DFT results

## rutile GeO2 [P42/mnm], -1% biaxial strain in the (001) plane
PBE+D3(BJ)-ATM results
volume: 9 Å³/atom
measured: unstrained GeO2 (P42/mnm): volume = 9.20 Å³/atom (diffraction)

## Co2 Ge1 Ni2 Si3 [#6]
PBEsol results
volume: 12 Å³/atom

## Cd2 Mg1 O4 Zn1 [#156], biaxially strained by -1% in the (11-20) plane
PBE results
volume: 14 Å³/atom

## Au3 Cu5 Sn8 [#6], +3% uniaxial deformation along [001]
PET-OMat-S (machine-learned potential) results
volume: 21 Å³/atom

## As2 Au1 Y1 [#129]
PBE results
volume: 21 Å³/atom

## As1 Ga1 In1 Sb1 [#160]
MACE-MPA-0 (machine-learned potential) results
volume: 30 Å³/atom

## Bi2 Cd1 Zr1 [#166]
PBE results
volume: 30 Å³/atom

## Au1 Cu3 Sn4 [#10]
PW91 results
volume: 21 Å³/atom

## O6 Rb1 Sc1 Ti2 [#121]
PBEsol results
volume: 11 Å³/atom

## Hg1 S2 Te2 Zn3 [#156], biaxially strained by -0.5% in the (0001) plane
PBEsol results
volume: 25 Å³/atom

## Cs1 F3 Mg1 [#221]
PET-MAD-S 1.6 (machine-learned potential) results
volume: 15 Å³/atom

## Al2 O6 Sr1 Zr1 [#44]
rigid-ion Morse (force field) results
volume: 11 Å³/atom

## LaAlO3 [P-3m1]
PBEsol results
volume: 12 Å³/atom
measured: LaAlO3 (Pm-3m): volume = 11.08 Å³/atom (diffraction)

## C1 Ge3 Hf1 Si3 [#25], biaxially strained by -2% in the (100) plane
PET-MAD-S 1.6 (machine-learned potential) results
volume: 19 Å³/atom

## Nb3 O8 Zr1 [#21]
MACE-MPA-0 (machine-learned potential) results
volume: 13 Å³/atom

## Al6 Cu1 Pt2 [#164], at 2 gigapascals
MACE-MPA-0 (machine-learned potential) results
volume: 17 Å³/atom